1. HfZr2Ru3 in P4/mmm, tetragonal, -4.5% uniaxial deformation along [001]: MACE-MPA-0 (machine-learned potential) atomic volume 17 A^3/atom
2. VSe in P63/mmc, hexagonal: MACE-MPA-0 (machine-learned potential) (remark: not the ground state) atomic volume 18 A^3/atom [experiment: volume 16.59 Å³/atom (diffraction)]